Simulation summary

| Formula | Symmetry | System | observed | Functional | Remark | Highest-frequency Γ mode without LO–TO splitting [1/cm] |
|---|---|---|---|---|---|---|
| LiBiS2 | No. 166 | - | - | DFT (PBEsol) | without LO-TO splitting | 572 |
| NaPS2 | C2/c | on the lattice of NaAsS2 | - | N12 | without LO-TO splitting | 485 |
| B3N2As | No. 155 | - | - | GFN1-xTB (tight binding) | doubtful: it relaxed to a cell whose proportions differ from the given one's by over 8%; without LO-TO splitting | 1164 |
| CaAgI5Br | No. 1 | at the lattice parameters of SrAgI5Br | - | PET-OMAD-S (machine-learned potential) | without LO-TO splitting | 169 |
| BaAuSn | No. 194 | - | - | PET-MAD-S 1.6 (machine-learned potential) | without LO-TO splitting | 143 |
| orthorhombic CsPbBr3 | No. 62 | uniaxially strained by +2.4% along [100] | - | DFT (PBEsol) | without LO-TO splitting | 145 |
| Ga3P2Sb | Cm | on the lattice of Ga3As2Sb | Ga3P2Sb (alloy, F-43m): highest zone-centre phonon = 335 cm⁻¹ (film, Raman scattering) | CHGNet 0.3.0 (machine-learned potential) | without LO-TO splitting | 260 |
| LaSc2Ga2 | I4/mmm | - | - | PET-OMat-S (machine-learned potential) | without LO-TO splitting | 227 |
| CuAuZnGeSe4 | I-4 | - | - | PET-MAD-S 1.6 (machine-learned potential) | without LO-TO splitting | 233 |
| AsOCl | No. 129 | - | - | SevenNet-0+D3(BJ) (machine-learned potential) | without LO-TO splitting | 513 |
| GeSi3 | No. 10 | -1.5% equibiaxial strain in (010), other strain components zero | Si0.75Ge0.25 (diamond-type random alloy, Fd-3m): highest zone-centre phonon = 502 cm⁻¹ (film, 300 K, Raman scattering) | PET-OMat-S (machine-learned potential) | without LO-TO splitting | 506 |
| Ba2MgInZn2Ga4 | No. 21 | -0.5% biaxial strain parallel to (001) | - | DFT (PBEsol) | without LO-TO splitting | 245 |
| Rb2NaTcO4 | No. 82 | - | - | MACE-MPA-0 (machine-learned potential) | without LO-TO splitting | 728 |
| In3AsS3 | Cm | - | - | DFT (r2SCAN) | without LO-TO splitting | 344 |
| EuLa2O4I | No. 123 | - | - | hybrid DFT (HSE06) | without LO-TO splitting | 539 |
| D03 Mn3Ga | No. 225 | - | - | HSE12s | not the ground state; doubtful; without LO-TO splitting | 216 |
| MoIr3 | No. 194 | +0.75% biaxial strain parallel to (0001) | - | DFT (r2SCAN) | without LO-TO splitting | 217 |
| LiRh2Si | Fm-3m | - | - | hybrid DFT (HSE06) | without LO-TO splitting | 508 |
| Cs3At2IBr3Cl3 | No. 8 | - | - | DFT (PBEsol) | without LO-TO splitting | 238 |
| PtPdAl2 | No. 225 | - | - | DFT-LDA | without LO-TO splitting | 309 |
| Ba2AuCu | No. 160 | uniaxially strained by +2.4% along [1-100] | - | DFT (r2SCAN) | without LO-TO splitting | 131 |
| SnSi6C | No. 6 | -2.25% equibiaxial strain in (100), other strain components zero | - | PET-OMat-S (machine-learned potential) | without LO-TO splitting | 739 |
| Ti6HfNb2In3 | No. 65 | +1.2% biaxial strain parallel to (001) | - | PET-OMat-S (machine-learned potential) | without LO-TO splitting | 232 |
| Mg2AgZn2Hg | No. 12 | - | - | WC | without LO-TO splitting | 304 |
| Ba2Nb2O7 | No. 12 | - | - | DFT (PBEsol) | without LO-TO splitting | 883 |
| Sc6Sn2O | No. 164 | - | - | DFT (PBEsol) | without LO-TO splitting | 410 |
| Ru2CuAl3 | No. 65 | P = 7.5 GPa | - | PET-OMAD-S (machine-learned potential) | without LO-TO splitting | 417 |
| Cl3F | No. 36 | P = 6 GPa | - | r2SCAN+D3(BJ) | without LO-TO splitting | 504 |
| GeSSe | No. 31 | - | - | r2SCAN+D3(BJ) | without LO-TO splitting | 369 |
| SnGe4Se4Te | No. 160 | - | - | r2SCAN+rVV10 | without LO-TO splitting | 202 |
| Zr2InAl | No. 123 | +1% biaxial strain parallel to (100) | - | HISS | without LO-TO splitting | 300 |
| Fe5Al2 | No. 166 | - | - | DFT (PBEsol) | without LO-TO splitting | 401 |